| compound | symmetry | functional | remark | result | expt. |
|---|---|---|---|---|---|
| alpha-titanium | - | vdW-DF-C09 | - | computed band-gap energy 0.00 eV | band gap 0 eV (a metal, no gap) |
| Ca₃P₄ | Fdd2, no. 43 | r2SCAN | doubtful | conduction-band effective mass 0.47 m0 | - |
| MnMo | Pm-3m | optB86b-vdW | - | computed band-gap energy 0.00 eV | - |
| RbNb2O5 | Cmmm | r2SCAN | - | formation energy -2.76 eV/atom | - |